DFT results

formula, symmetry, system, method, remark, result, experiment
GaAlBAs3, P3m1, +0.8% biaxial strain in the (0001) plane, DFT (PBE), -, strain along the (0001) plane normal -0.315 %, -
lithium hexafluoroplatinate(IV) (Li2PtF6), P42/mnm, (001) in-plane biaxial strain of +2%, DFT (PBE), doubtful, mh* (harmonic average over directions) 7.569 m_e, -
TiNbMoSi6, P2, "+2.25% biaxial strain in (001), no Poisson relaxation", LAK, -, electronic DOS in a window of about ±0.2 eV centered on the Fermi energy 0.296 states/eV per atom, -
SnF2Br2, Cmmm, (010) in-plane biaxial strain of +2.4%, PET-OMAD-S+D3(BJ) (machine-learned potential), -, lowest optical phonon frequency at Γ (imaginary shown as negative) 44.60 cm⁻¹, -
rocksalt scandium phosphide, -, -, DFT (PBEsol), -, cell volume per atom 18.1 Å^3/atom, volume = 18.74 Å³/atom (diffraction)
SnPtSe4, -, sheet, r2SCAN meta-GGA, -, calculated energy band gap 1.06 eV, -
RbCuVN2, P-4m2, -, HSE06 hybrid DFT, -, largest single-site spin moment (m_max) 1.086 μB, -
hexagonal zinc sulfide, -, under uniaxial strain of +3% in the [1-100] direction, HSE06@PBE, -, calculated energy band gap 3.08 eV, "unstrained ZnS (2H, P63mc): band gap = 3.91 eV (2 K, gap at Gamma)"
Ti5Al2C3 MAX phase, -, -, PET-OMat-S (machine-learned potential), -, ΔHf -0.78 eV/atom, -
SnGe7S2Se6, Pm, (001) in-plane biaxial strain of +1.6%, GLLB-SC, doubtful, conduction-band effective mass 0.29 m_e, -
V6NiSi, Pm-3, -, DFT (PBE), -, ΔHf -0.28 eV/atom, -
RuCuAl, F-43m, -, PET-OMat-S (machine-learned potential), -, cell volume per atom 15.2 Å^3/atom, -
TiSiO4, C2, -, r2SCAN+rVV10, -, ΔHf -3.09 eV/atom, -
PdCuAuSn, Pmm2, -1.2% biaxial strain in the (100) plane, MACE-MPA-0 (machine-learned potential), -, cell volume per atom 16.7 Å^3/atom, -
MgZn3S2Se2, P3m1, external pressure of 4 GPa, WC, -, mh* (harmonic average over directions) 0.341 m_e, -
CrV4TaO12, Cmmm, -, r2SCAN meta-GGA, -, electronic DOS in a window of about ±0.4 eV centered on the Fermi energy 0.330 states/eV per atom; spin polarization P close to the Fermi level 99.93 %; largest single-site spin moment (m_max) 2.789 μB, -
SrNiOTe, Cmcm, -, HSE06 hybrid DFT, -, calculated energy band gap 0.00 eV, -
Ba2ZrTiO6, P4mm, external pressure of 6 GPa, PBEsol+U, doubtful: it includes the strain energy of another functional's geometry, enthalpy relative to the Pmm2 phase -8.70 meV per atom, -
CaCrCl5, C2/c, in the unit cell of CaTiCl5, DFT (PBEsol), -, mean nearest-neighbour distance 2.385 Å; average distance from the Cr site to its 6 nearest neighbors 2.345 Å, -
Hg2GeSe4, I-4, -, LAK, -, calculated energy band gap 1.02 eV, band gap = 1.17 eV (low-temperature tetragonal)
aluminum nitride (AlN), -, "2D sheet, biaxial strain ε∥ = +0.8%", HSE06 hybrid DFT, -, calculated lowest direct bandgap 4.772 eV, -
MnCoPdNi, Pmm2, -, r2SCAN meta-GGA, -, magnetic moment 1.70 Bohr magnetons per atom, -
Ta3Mo5Si8, Pmm2, -, DFT (PBE), -, electronic DOS in a window of about ±0.4 eV centered on the Fermi energy 0.512 states/eV per atom, -
Cd3ZnS3Se, R3m, (10-10) in-plane biaxial strain of +0.8%, PET-OMat-S+D3(BJ) (machine-learned potential), -, lowest optical phonon frequency at Γ (imaginary shown as negative) 47.17 cm⁻¹, -